DFT results

formula; space group; case; experiment; theory; remark; result
Zr3Zn11; Immm; -; -; DFT-r2SCAN; -; net magnetization 0.00 μB/atom
Ti6Ga2N; P4/mmm; -; -; r²SCAN+DMFT at 600 K with a fixed double counting, paramagnetic; -; "gap in the paramagnetic DMFT spectral function 0.0 eV; effective mass enhancement from dynamical mean-field theory 1.27; Sommerfeld parameter γ per f.u. in dynamical mean-field theory (DMFT) 30.0 mJ/(mol K²); instantaneous on-site magnetic moment m_inst (DMFT) 1.624 Bohr magnetons; DMFT local moment m_loc on long timescales 0.27 Bohr magnetons"
CaNiGe3; I4mm; temperature: 1600, phases: melt; -; DFT-r2SCAN; -; "ρ_liq (1600 K, AIMD) 4.72 g/cm^3; mean atomic diffusivity D in the liquid phase (AIMD, 1600 K) 3.9 10⁻⁵ cm²/s; electronic DOS at the Fermi energy in the molten state at 1600 K (DFT-MD) 0.49 per eV and atom"
Ti2AlB2; Cmmm; -; -; DFT-r2SCAN; -; ΔH_f -0.82 eV per atom
ZnSnAsP; I212121; (001) slab; -; r²SCAN+rVV10; may be polar; surface energy 1.09 J/m²
Gd2Mo2O7; I41/a; -; -; r²SCAN+U; -; "density ρ 7.35 g/cm^3; E_compound − E_competing phases -30 meV/atom"
Ca3Al2O6; I4/mmm; -; Ca3Al2O6 (Pa-3): Young's modulus 145 GPa; DFT-r2SCAN; -; "modulus of rigidity 79 GPa; Young's modulus 202 GPa"
Sr4SbAsO; I4mm; -; -; the RPA on formation and cohesion (on r²SCAN's orbitals); -; "E_f (RPA) -1.82 eV per atom; RPA atomization energy per atom 3.84 eV per atom"
CeSb; Fm-3m; -; ordered moment 2 μB (magnetically ordered phases, for Ce, quoted from earlier experiments), saturation moment per atom 1 μB (field-aligned paramagnetic phase above the 1/3 plateau, single crystal, SQUID magnetometry); DFT-r2SCAN; the magnetic order is undecided; "maximum on-site magnetic moment 1.04 Bohr magnetons; J_s 0.00 T; abs(P(E_F)) 0.00 %; min(E_non-FM) − E_FM -3 meV per magnetic atom"
Fe3Co4Si; P4/mmm; -; -; DFT-r2SCAN; -; bulk modulus B_0 208 GPa
CuGeSiP3; Cc; -; -; DFT-r2SCAN; -; bulk modulus B_0 97 GPa
RbAlP; C2/m; -; -; DFT-r2SCAN; -; cell volume per atom 25.9 A^3/atom
Ti3Sn7O20; Cmmm; -; -; DFT-HSE06; -; calculated E_gap 3.75 eV
Y2MnCrO6; P21/c; (21-1) surface; -; DFT-r2SCAN; -; E_vac − E_VBM 4.78 eV
FeV2O6; C2/c; -; -; r²SCANh; -; "electronic band gap (r2SCANh hybrid meta-GGA) 1.22 eV; r²SCANh direct–fundamental gap difference 0.08 eV"
cubic Laves phase HfZn2; -; -; -; DFT-r2SCAN; -; net magnetization 0.34 μB/atom